First-principles data

At the PET-OMat-S (machine-learned potential) level, the Hf-Co-Ga compound Hf2Co4Ga3 [C2/m] shows a volume of 14 Å³/atom. At the r2SCAN level, CdCu2SSiTe3 [Pc] shows a volume of 26 Å³/atom. According to MS0, the barium strontium telluride BaSrTe2 [P4/mmm] has a volume of 41 Å³/atom. At the MACE-MPA-0 (machine-learned potential) level, CoPt4Cu3 [P1] shows a volume of 14 Å³/atom. In experiments on Li5SbO5 (C2/m), the volume is 9.64 Å³/atom (diffraction). According to N12, Li5SbO5 [C2/m] has a volume of 10 Å³/atom. At the PET-OMat-S (machine-learned potential) level, the Ti-Nb-Ni-Zn compound TiNbNi2Zn2 [P-3m1] shows a volume of 14 Å³/atom. According to optB88-vdW, the Sr-Ca-Zn compound Sr3CaZn2 [P4/mmm] has a volume of 33 Å³/atom. According to HSE06, In3GaAs2Sb2 [Amm2] has a volume of 30 Å³/atom.